crystal & space group & case & theory & remark & result & experiment \\
\hline
Ca2VO4 & - & (010) film, about 14 Å thick (on the ordered crystal's own axes) & BEEF-vdW & - & maximum spin magnetic moment on a single atom 0.990 μ_B & - \\
VCrPd$_{14}$ & P4/mmm & neutral vacant Pd site (site 2 of 5), simulation box of 32 atoms & hybrid DFT (HSE06) & doubtful & net spin magnetization integrated over the cell 5.355 μ_B & - \\
Sc$_3$HfPd$_4$(11-20) surface & R-3m & 11.6-Å-thick slab & hybrid DFT (HSE06) & - & work function φ 3.56 eV & - \\
SrCu$_2$AsSb(100) surface & P4/nmm & 6.6-Å-thick slab & hybrid DFT (HSE06) & - & work function φ 4.18 eV & - \\
Pt$_2$AgGa$_2$(101) surface & P4/mbm & 10.5-Å-thick slab & DFT (r2SCAN) & - & mean nearest-neighbour (NN) spacing 2.553 angstrom; height difference between the highest and lowest nuclei in the film 9.809 angstrom; shortest nearest-neighbor distance 2.420 angstrom & - \\
wolframite-type InVO4 & P2/c & Zr substituting for In, 1 in 4 & DFT-PBEsol & - & net spin magnetization integrated over the cell 1 μ_B; maximum spin magnetic moment on a single atom 0.248 μ_B & - \\
RhNiSi$_2$ & P4mm & Co substituting for Ni, site fraction 1/8 & PBEsol+DMFT & - & largest long-lived d-shell local moment in the paramagnetic state 0.176 μ_B; maximum short-time (τ = 0) d-shell moment 1.340 μ_B & - \\
CeRh$_2$Sn$_2$ & P4/nmm & - & DFT (r2SCAN) & - & net spin moment 0.19 Bohr magnetons per atom & - \\
tetragonal ZnIr$_5$Mg$_2$B$_2$ & P4/mbm & Pt$_{\mathrm{Ir}}$ defect (14-fold site), 1/20 substitution & PET-OMat-S (machine-learned potential) & - & substitution energy E$_{sub}$ -0.58 eV & - \\
HZn$_2$BO$_4$ & P2$_1$ & Cu substituting for Zn (site 2 of 2), site fraction 1/8 & HSE12s & - & theoretical largest eigenvalue gap in the neighborhood of the Fermi level 4.838 eV; theoretical HOMO-LUMO gap 4.838 eV; net spin magnetization integrated over the cell 1 μ_B; maximum spin magnetic moment on a single atom 0.851 μ_B & undoped HZn2BO4 (P21): band gap 5.33 eV (powder, 295 K, diffuse reflectance) \\
Y$_2$Ir$_6$AlB$_3$ & P-6m2 & - & PET-OMat-S (machine-learned potential) & - & ΔE$_f$ -0.67 eV/atom & - \\
Y2PdAg & P4/mmm & - & TASK & - & D(E) averaged from about 0.4 eV below to about 0.4 eV above E$_F$ 0.587 states/eV per atom & - \\
CuAgHgSiS$_4$ & I-4 & - & GW (G0W0 from HSE06) & - & theoretical bandgap 1.43 eV & - \\
Ti$_2$Pt$_3$Cu$_3$(10-10) surface & R32 & 10.1-Å-thick slab & DFT (r2SCAN) & - & surface energy σ 2.02 J/m2 & - \\
ZrWMoS6 & - & sheet & hybrid DFT (HSE06) & - & electron affinity 5.83 eV & - \\
Ca$_2$Ag$_6$Zn & P-3m1 & Ni substituting for Ag, site fraction 1/18 & r2SCAN+rVV10 & - & D(E) averaged from about 0.4 eV below to about 0.4 eV above E$_F$ 0.374 states/eV per atom & - \\
ordered Cd$_{0.75}$Zn$_{0.25}$S$_{0.5}$Se$_{0.5}$ & Cmm2 & Sb substituting for Se, site fraction 1/8 & r2SCAN0 & - & theoretical HOMO-LUMO gap 1.688 eV; net spin magnetization integrated over the cell 1 μ_B; maximum spin magnetic moment on a single atom 0.292 μ_B & - \\
LaScPd$_2$Ga$_2$(10-10) surface & P-3m1 & 15.4-Å-thick slab & HSE03+SOC & - & D(E) averaged from about 0.2 eV below to about 0.2 eV above E$_F$ 0.629 states/eV per atom & - \\
CaCu$_3$O$_4$ & Pm-3n & neutral vacant Ca site, simulation box of 32 atoms & PBEsol+DMFT & - & largest long-lived d-shell local moment in the paramagnetic state 0.549 μ_B; maximum short-time (τ = 0) d-shell moment 0.903 μ_B & - \\
Ag$_2$Cu$_5$ & R-3m & - & hybrid DFT (HSE06) & - & theoretical bandgap 0.00 eV & - \\
EuGa & C2/m & - & BEEF-vdW & - & net spin moment 3.49 Bohr magnetons per atom & - \\
Ti$_3$C$_2$O & C2/m & neutral vacant C site (site 3 of 3), simulation box of 36 atoms & DFT (r2SCAN) & - & average outward breathing displacement of the defect's nearest neighbours 0.114 angstrom; maximum host-atom displacement 0.157 angstrom & - \\
Ga$_2$AlBAs$_4$(11-20) surface & R3m & 5.8-Å-thick slab & DFT (r2SCAN) & - & theoretical minimum direct band gap 0.422 eV & - \\
ordered ZnAl$_{0.25}$In$_{0.75}$NO & P1 & - & DFT (r2SCAN) & - & harmonic average of the effective mass of holes over crystal directions 0.506 m_e; median optical excitation energy 6.503 eV; formation energy referenced to the Pca21 phases of ZnAlNO and ZnInNO 14.90 meV atom⁻¹ & - \\
Fe$_2$CoAuN & P4/mmm & - & PET-OMat-S (machine-learned potential) & - & formation energy referenced to the Pm-3m phases of Co$_3$AuN and Fe$_3$AuN -14.02 meV atom⁻¹ & - \\
Cd2Hg2STe3 & R3m & (11-20) surface, 9.0 Å film & PET-MAD-S 1.6 (machine-learned potential) & - & surface energy σ 0.19 J/m2 & - \\
SrAu$_2$ZnGa & I-4m2 & In substituting for Ga, site fraction 1/5 & DFT-PBEsol & - & substitution energy E$_{sub}$ 0.18 eV & - \\
VAl$_4$O$_7$ & Cmcm & Nb substituting for vanadium, site fraction 1/4 & DFT-PBEsol & - & theoretical HOMO-LUMO gap 0.000 eV & - \\
La$_3$Au$_2$Si$_4$(110) surface & C2/m & 7.9-Å-thick slab & HSE12 & doubtful: it includes the strain energy of another functional's geometry & surface energy σ 1.11 J/m2 & - \\
YRhAuAg & Pmmm & neutral Ag-on-Rh antisite defect, relative to the pure elements, supercell of 32 atoms & DFT (r2SCAN) & - & defect formation energy 1.69 eV & - \\
Au2InAlTe4 & I-42m & - & r2SCAN+SOC & - & theoretical bandgap 0.00 eV & - \\
RbAg2PS2Se2 & C2 & neutral S vacancy, 32-atom cell & DFT-PBEsol & doubtful: the result may have an error that comes from the set-up or the analysis & average outward breathing displacement of the defect's nearest neighbours -0.373 angstrom & - \\